[SevenNet-l3i5 (machine-learned potential)] BiNiTe(11-20) slab (P3m1, No. 156), 8.0 Å thick film: specific surface energy = 0.5 J/m²
[HISS] FeCo5Ga6 (Immm), (001) surface, 12.0 Å film: density of states within about 0.2 eV of the Fermi energy = 0.207 states/eV per atom
[PBEsol] ZnCu2GeS2Se2 (Fmm2, No. 42), neutral interstitial Ar, 40 atoms per supercell: computed width of the largest electronic gap close to EF = 0.221 eV, computed gap between the highest occupied and lowest unoccupied levels = 0.221 eV [experiment: ZnCu2GeS2Se2 (alloy, I-4): band gap = 1.69 eV (film, external quantum efficiency edge)]
[rVV10] Zn2MgO3 (Amm2, No. 38), Mn on the Zn site (site 3 of 4), 1 of 8 replaced: ΔE_sub = 0.3 eV